DFT results

V2CN (space group P4/mmm), under 8 GPa; SevenNet-0 (machine-learned potential); mean atomic volume: 9 Å³ per atom
Si3CGe2 (space group P3m1); PW91; electronic density of states near the Fermi level (within about 0.2 eV): 0.112 states/eV per atom
wurtzite ZnTe; DFT-PBE; computed smallest valence-to-conduction band gap at the same k-point: 1.389 eV [observed: ZnTe (P63mc): band gap = 2.3 eV (nanostructure, micro-photoluminescence of single nanowires at room temperature)]
CdTeMoO6, 2D slab, uniaxial strain ε_yy = +3%, y in-plane and ⊥ shortest lattice vector; DFT (LDA); IP: 8.1 eV
marcasite-type RuSb2 (space group Pnnm), -1% biaxial strain in the (001) plane; TPSS; strain energy per atom: 4.602 meV atom⁻¹; mean in-plane stress σ_∥ (positive = tensile): -3.410 GPa
NaFeF3 (space group Cmcm), FM spin arrangement; PBE+U; maximum spin magnetic moment on a single atom: 3.648 Bohr magnetons [observed: NaFeF3 (Pnma): ordered moment = 4.246 μB (for Fe, 2 K, neutron powder diffraction)]
MoPF (space group P-6m2); PBE+D3(BJ); electronic density of states near the Fermi level (within about 0.2 eV): 0.805 states/eV per atom; spin polarization near E_F: 38.24 %; maximum spin magnetic moment on a single atom: 0.447 Bohr magnetons
LiNbO3-type LiTaO3, (11-20) plane strained biaxially by -1.2%; DFT-PBEsol; electron effective mass: 0.87 m_e